hexagonal yttrium monoaluminate in #194, at 4 GPa; r2SCAN; density 4.726 g/cm³; mean distance to the nearest neighbour 1.917 Å; shortest distance from Al to another atom 1.791 Å; vs experimental value: YAlO3 (orthorhombic, Pnma): density = 5.35 g/cm³ (single crystal, undoped)
ScPb₂SbO₆ in #123, -3% uniaxial strain along [110], other dimensions held; MACE-MPA-0 (machine-learned potential); energy relative to the unstrained cell 11.09 meV/atom; uniaxial stress, positive in tension -9.033 GPa
CdHgCl₂Br₂ in #11; vdW-DF2; calculated smallest direct gap 2.258 eV
Ta2VMoP4 in Pm, +2% uniaxial strain along [010]; PBE; lattice constant a 5.794 Å; lattice constant b 3.378 Å; lattice constant c 6.294 Å; density 8.528 g/cm³; mean distance to the nearest neighbour 2.449 Å; shortest distance from P to its first shell of neighbours 2.410 Å
Cd₄As₂S in #156, -3% biaxial strain in the (0001) plane; PBEsol; strain normal to the (0001) plane 1.679 %
NbP (niobium monophosphide) in #187, on the lattice of MoP; PBEsol; mean distance to the nearest neighbour 2.439 Å; mean distance from the Nb site to its 6 nearest neighbours 2.439 Å
Na6SiWO8 in P2, +1% biaxial strain in the (100) plane; PBEsol; lattice constant a 5.254 Å; lattice constant b 6.693 Å; lattice constant c 5.675 Å; density 4.170 g/cm³; mean distance to the nearest neighbour 1.958 Å; shortest distance from W to its first shell of neighbours 1.854 Å
Ni₂CuSn in #216, at 1.5 GPa; PBEsol+SOC; calculated band gap 0.00 eV
α-Ta2C in P-3m1, -2.4% biaxial strain in the (0001) plane; r2SCAN (remark: doubtful); mean Fermi velocity 4.050 10⁵ m/s
LaScFe₄ in #216, +3% uniaxial strain along [001]; PET-OMat-S (machine-learned potential); volume 16.2 Å³/atom
W2GeSi3 in Amm2, +3% biaxial strain in the (100) plane, other dimensions held; PBE; density of states within about 0.2 eV of the Fermi level 0.179 states/eV per atom; energy relative to the unstrained cell 39.54 meV/atom; mean in-plane stress, positive in tension 13.63 GPa
moganite (SiO2) in C2/c, +2% uniaxial strain along [001]; PBEsol; volume 13.3 Å³/atom; vs experimental value: unstrained SiO2 (C2/c): volume = 12.67 Å³/atom (298 K, diffraction)
RuO₂ (ruthenium oxide) in #136, -1.2% biaxial strain in the (001) plane; PBEsol; density of states within about 0.2 eV of the Fermi level 0.539 states/eV per atom; energy relative to the unstrained cell 4.388 meV/atom; mean in-plane stress, positive in tension -5.453 GPa
SnGeO4 in Cmmm, +1.5% shear strain between [010] and [001]; rigid-ion Morse (force field) (remark: without LO-TO splitting); top optical phonon 918 cm-1
Y₂NbTe₂S in #164; PBE; density of states within about 0.2 eV of the Fermi level 0.766 states/eV per atom
Al3GaP4 in Cm, +2.4% uniaxial strain along [010]; GFN1-xTB (tight binding); energy relative to the unstrained cell 3.730 meV/atom; uniaxial stress, positive in tension 2.248 GPa
GaInN₂ in #166, on the lattice of ScInN2; PET-OMat-S (machine-learned potential) (remark: without LO-TO splitting); top optical phonon 474 cm-1
BaSrF4 in P4/mmm; PBE; elastic constant C33 103.1 GPa; elastic constant C44 24.33 GPa; Poisson's ratio (Hill average) 0.301; longitudinal speed of sound in a polycrystal 4.589 km/s; transverse speed of sound in a polycrystal 2.449 km/s; elastic Debye temperature 307.3 K
GeSi₄C₅ in #119, -1.2% uniaxial strain along [110]; LDA; hole mass (harmonic mean over directions) 0.486 m_e; energy relative to the unstrained cell 1.544 meV/atom; uniaxial stress, positive in tension -3.947 GPa
InBAs2 in P3m1; RPBE; density of states within about 0.2 eV of the Fermi level 0.146 states/eV per atom
Mo₂Ni in #225, at 3 GPa; LDA; density of states within about 0.2 eV of the Fermi level 1.224 states/eV per atom; mean Fermi velocity 3.666 10⁵ m/s
MgCdGa₂Al₂O₈ in #44; MS2; hole mass (harmonic mean over directions) 2.211 m_e
In₂AlN₃ in #156, +1% biaxial strain in the (10-10) plane; PBEsol; volume 13.9 Å³/atom
Li₂TaPO₆ in #146; PBEsol; elastic Debye temperature 755.1 K
Li2TaNbSe6 in P4/m, at 6 GPa; PBEsol; density of states within about 0.2 eV of the Fermi level 0.261 states/eV per atom
PbGe₁₁ in #156; PBE+SOC (remark: doubtful: it includes the strain energy of another functional's geometry); energy of formation 0.11 eV/atom
CaSrTi₂O₆ in #225; revPBE; calculated smallest direct gap 1.944 eV
MgHg₂ZnSe₄ in #25; PBEsol; lowest optical phonon at the zone centre (negative if imaginary) 16.74 cm⁻¹
RbAgO in #139, on the lattice of CsAgO; LDA; mean electron mass 0.53 m_e
K₃GaO₃ in #12; PBE; volume 18.7 Å³/atom
Ga₃AlO₆ in #8, +1% biaxial strain in the (001) plane; PBE (remark: doubtful); hole mass (harmonic mean over directions) 3.735 m_e
Hf2Zr2C3N in R-3m; PET-OMat-S (machine-learned potential); shear modulus (Hill average) 164.6 GPa; Young's modulus (Hill average) 398.9 GPa; elastic constant C11 447.9 GPa; elastic constant C12 118.4 GPa; elastic constant C13 127.2 GPa; elastic constant C33 432.8 GPa